According to PET-OMat-S (machine-learned potential), NbMoN2 (space group P3m1) has a lowest optical phonon at the zone centre (negative if imaginary) of 90.59 cm⁻¹.

According to PET-OMat-S (machine-learned potential), In5Sb3As2 (space group I-4m2) has a volume of 34 Å³ per atom.

According to PBEsol, Ta4AlC3 MAX phase (-1.2% isotropic strain within the (0001) plane) has a volume of 12 Å³ per atom. Experiment gives unstrained Ta4AlC3 (P63/mmc) a volume of 12.64 Å³/atom (293 K, diffraction).

At the PBE level, InGaCuO4 (space group R3m) (-0.75% [11-20] uniaxial strain) shows a density of states within about 0.2 eV of the Fermi level of 0.313 states/eV per atom, a spin polarisation near the Fermi level of -87.76 %, a largest spin moment on one atom of 0.617 μB, an energy relative to the unstrained cell of 0.246 meV/atom and a uniaxial stress, positive in tension of -0.732 GPa.

At the HSE06@PBE level, RbKMg2F6 (space group P4/mmm) shows a calculated smallest direct gap of 9.765 eV.

At the PBEsol level, a sheet of TiSnSe4 (remark: without LO-TO splitting) shows a highest zone-center phonon of 270 cm⁻¹.

According to r2SCAN, ScCu2 (space group I4/mmm) (at 5 GPa) has a density of states within about 0.2 eV of the Fermi level of 0.341 states/eV per atom and a mean Fermi velocity of 5.469 10⁵ m/s.

At the PBE+D3(BJ) level, WSTe (space group P-3m1) (-2.25% biaxial strain in the (0001) plane) shows a strain normal to the (0001) plane of 0.899 %.

At the PW91 level, MnZn3 (space group Pm-3m) (remark: not the ground state) shows a density of states within about 0.2 eV of the Fermi level of 0.541 states/eV per atom, a mean Fermi velocity of 5.340 10⁵ m/s, a spin polarisation near the Fermi level of -30.41 % and a largest spin moment on one atom of 2.879 μB. As measured, MnZn3 (α) has an ordered moment of 2.5 μB (for Mn, neutron diffraction).

At the SevenNet-0 (machine-learned potential) level, Co2Cu (space group I4/mmm) shows a volume of 13 Å³ per atom.

At the PBE level, ZnMnSeS (space group P3m1) (+0.8% isotropic strain within the (0001) plane) shows a magnetic moment of 1.2 μB per atom.

At the MACE-MPA-0 (machine-learned potential) level, HfGeO4 (space group Pnc2) (remark: doubtful: it relaxed to a cell whose proportions differ from the given one's by over 8%) shows a lowest optical phonon at the zone centre (negative if imaginary) of 115.7 cm⁻¹.

At the TPSS level, KMgYN2 (space group P-4m2) (at 2 GPa) shows a volume of 21 Å³ per atom.

At the PET-OMat-S (machine-learned potential) level, KO (potassium peroxide) (space group P-62m) shows a volume of 19 Å³ per atom. When KO (Cmce) is measured, the volume is 19.10 Å³/atom (diffraction).

At the LDA level, A-type yttrium oxide shows a static dielectric constant of 18. Measurements on Y2O3 (cubic, Ia-3) find a static permittivity of 15.

At the GFN1-xTB (tight binding) level, SnSi5C6 (space group P3m1) (+1.5% [11-20] uniaxial strain) (remark: doubtful) shows an electron effective mass of 0.80 electron masses.

According to SevenNet-l3i5 (machine-learned potential), ordered AlP0.75As0.25 (space group R3m) (-1% [1-100] uniaxial strain) has a volume of 21 Å³ per atom.

At the AM05 level, Sr2BiNbO6 (space group P4/mmm) (at 5 GPa) shows a density of states within about 0.2 eV of the Fermi level of 0.130 states/eV per atom.

According to PBEsol, CdZnSnO4 (space group Imma) has a formation energy of -1.3 eV per atom.

At the PBEsol level, Al3PAs2 (space group Imm2) shows a formation energy of -0.5 eV per atom.

According to PBEsol, CsRbZrF6 (space group P-3m1) (+0.75% [1-100] uniaxial strain) has a calculated smallest direct gap of 6.967 eV.

According to HSE06@PBE, Zn2SnGeO6 (space group R3) (+3% uniaxial strain along [0001]) has a calculated smallest direct gap of 3.017 eV.

At the PBE level, a two-dimensional crystal of GeSe (germanium selenide) shows a calculated smallest direct gap of 0.824 eV.

According to HSE06, ordered In0.25Ga0.75Sb (space group R3m) (8 GPa) has a calculated smallest direct gap of 0.810 eV. In the lab, In0.25Ga0.75Sb (alloy, F-43m) at ambient pressure shows a band gap of 0.5 eV (polycrystal, 300 K, electrical and optical).

According to PBE, TiW4 (space group R-3m) (remark: without LO-TO splitting) has a highest zone-center phonon of 286 cm⁻¹.

According to PBE+D3(BJ), AgZnN (space group P63/mmc) has a density of states within about 0.2 eV of the Fermi level of 0.114 states/eV per atom.

According to SCAN, L10 PdFe (space group P4/mmm) (FM state) has a density of states within about 0.4 eV of the Fermi level of 0.578 states/eV per atom, a spin polarisation near the Fermi level of -56.13 % and a largest spin moment on one atom of 3.163 μB. In the lab, PdFe (P4/mmm) shows an ordered moment of 3.01 μB (for Fe, extrapolated from room temperature to 0 K, by neutron diffraction).

At the r2SCAN level, NbMn2 (space group P6_3/mmc) (FM state) shows a magnetic moment of 1.1 μB per atom.

According to LDA, K2MnCoF6 (space group P4/mmm) (+1.6% uniaxial strain along [100]) (remark: not the ground state) has a magnetic moment of 0.8 μB per atom.

At the LDA level, Fe4As (space group Pm-3m) shows a formation energy of 1.1 eV per atom.

At the PBEsol level, AlNbO4 (aluminum niobate) (space group P2_1) (remark: doubtful: it includes the strain energy of another functional's geometry) shows a formation energy of -2.8 eV per atom.

According to PW91, Ru (ruthenium) (-2.4% isotropic strain within the (10-10) plane) has a lowest optical phonon at the zone centre (negative if imaginary) of 202.7 cm⁻¹.